First-principles data

HSE predicts that a (10-11) slab of LaYO3 in P6/mmm (film thickness 16.2 Å) has a calculated min. direct gap of 3.413 eV.
HISS gives AgGaTe2 in P2_1/c a calculated min. direct gap of 1.659 eV. When AgGaTe2 (I-42d) is measured, the band gap is 1.15 eV.
TASK gives a (110) slab of Cs4KAu5 in P4/mmm (film thickness 8.8 Å) a calculated min. direct gap of 2.734 eV.
TASK predicts that a (10-11) slab of hexagonal diamond Si in P6_3/mmc (film thickness: 10.3 Å, termination: H) has a calculated min. direct gap of 1.728 eV. Measurements on bulk Si (diamond, Fd-3m) find a smallest direct gap of 3.4 eV (approximate).